Computed values

## TaW3Se6Te2 (Pm, No. 6)
DFT-r2SCAN results
remark: doubtful: it includes the strain energy of another functional's geometry
heat of formation: -0.5 eV/atom

## ZrCuHg2 intermetallic (F-43m, No. 216), biaxially strained by +2% in the (001) plane
PET-MAD-S 1.6 (machine-learned potential) results
V/N: 19 Å³ per atom
expt.: unstrained ZrCuHg2 (F-43m): volume = 21.07 Å³/atom (diffraction)

## ordered Si0.25Ge1.75Mo (Pm, No. 6), biaxially strained by +0.5% in the (001) plane
DFT-r2SCAN results
DOS near EF (about ±0.4 eV): 0.119 states/eV per atom
strain energy: 0.866 meV atom⁻¹
mean in-plane stress (negative in compression): 1.788 GPa

## chalcopyrite CuGaSe2 (I-42d)
DFT-HSE06 results
theoretical minimum direct band gap: 1.306 eV
expt.: band gap = 1.65 eV (chalcopyrite, 298 K)

## Ga3Al2P4As (Cm)
DFT (LDA) results
remark: doubtful
average electron effective mass: 0.36 m_e

## elpasolite cesium sodium scandium chloride
rSCAN results
theoretical energy band gap: 4.4 eV

## TiC3O8 (C2, No. 5)
SevenNet-l3i5+D3(BJ) (machine-learned potential) results
lowest Γ-point phonon frequency excluding acoustic modes (imaginary reported as negative): 128.8 1/cm

## ZrGeSi2O8 (C2, No. 5), ordering with C2 symmetry, 50% of pairs unlike
DFT-PBE results
remark: doubtful: it includes the strain energy of another functional's geometry
ΔE relative to the C2 ordered structure (100% unlike pairs): -0.430 meV atom⁻¹

## CoPd intermetallic (Fd-3m, No. 227)
DFT-PBEsol results
total magnetic moment per atom: 1.1 μB/atom
expt.: CoPd (alloy, Fm-3m): saturation moment per atom = 1.165 μB (magnetic induction)

## anti-Ruddlesden-Popper Ca4Sb2O (I4/mmm), +1.6% biaxial strain in the (001) plane
DFT-PBEsol results
(001) out-of-plane strain: -0.932 %

## In4GaScN6 (Cm)
DFT-PBEsol results
V/N: 14 Å³ per atom

## rocksalt indium nitride (Fm-3m, No. 225)
DFT-PBEsol results
modulus of rigidity (Hill average): 104.6 GPa
isotropic Young's modulus in the Voigt–Reuss–Hill (VRH) scheme: 262.7 GPa
elastic stiffness constant C11: 285.9 GPa
elastic stiffness constant C12: 125.6 GPa
elastic stiffness constant C44: 125.0 GPa
Voigt-Reuss-Hill Poisson ratio ν_VRH: 0.256

## niobium nitride (NbN) (P63mc, No. 186)
DFT-PBEsol results
DOS near EF (about ±0.2 eV): 0.288 states/eV per atom
average band velocity magnitude at EF: 3.279 10⁵ m/s

## 2H-tungsten diselenide
DFT (LDA) results
modulus of rigidity (Hill average): 48.51 GPa
isotropic Young's modulus in the Voigt–Reuss–Hill (VRH) scheme: 116.1 GPa
elastic stiffness constant C11: 208.7 GPa
elastic stiffness constant C12: 40.92 GPa
elastic stiffness constant C13: 16.78 GPa
expt.: WSe2 (P63/mmc): Young's modulus = 258.6 GPa (monolayer)

## B2 IrAl (Pm-3m, No. 221)
CHGNet 0.3.0 (machine-learned potential) results
modulus of rigidity (Hill average): 58.83 GPa
isotropic Young's modulus in the Voigt–Reuss–Hill (VRH) scheme: 162.3 GPa
elastic stiffness constant C11: 282.2 GPa
elastic stiffness constant C12: 194.9 GPa
elastic stiffness constant C44: 71.85 GPa
Voigt-Reuss-Hill Poisson ratio ν_VRH: 0.379

## NaNbS2 (sodium niobium sulfide) (P63/mmc, No. 194)
AM05 results
theoretical minimum direct band gap: 1.434 eV

## MnCoAs6P2 (P-31c, No. 163)
DFT-PBE results
maximum spin magnetic moment on a single atom: 0.960 μB

## ordered PbZnS1.5Se0.5 (P3m1, No. 156)
DFT-r2SCAN results
heat of formation: -0.7 eV/atom

## zincblende zinc sulfide, under biaxial strain of +3% in the (001) plane, other dimensions fixed
HSE06@PBE results
theoretical minimum direct band gap: 3.028 eV
expt.: unstrained ZnS (β, zincblende, F-43m): band gap = 3.84 eV

## Sn6ZnS7 (I-4m2)
DFT (LDA) results
calculated density: 4.567 g/cc
mean nearest-neighbour (NN) spacing: 2.589 Å
unit-cell edge length a: 3.747 Å
c: 51.89 Å
average distance from the Sn site to its 4 nearest neighbors: 2.698 Å

## CaZrO2S (P4/mmm, No. 123)
DFT-r2SCAN results
remark: doubtful: it includes the strain energy of another functional's geometry
heat of formation: -2.9 eV/atom

## ordered CoAl0.5Ga0.5 (Fm-3m, No. 225)
PET-OMat-S (machine-learned potential) results
V/N: 12 Å³ per atom

## trilayer nickelate La438, biaxially strained by +1% in the (001) plane
DFT-PBE results
spin polarisation near the Fermi level: -39.76 %
maximum spin magnetic moment on a single atom: 0.555 μB
strain energy: 2.725 meV atom⁻¹
mean in-plane stress (negative in compression): 3.247 GPa

## Ba3BAsO3 (P63/mmc, No. 194)
DFT-PBEsol results
theoretical energy band gap: 1.4 eV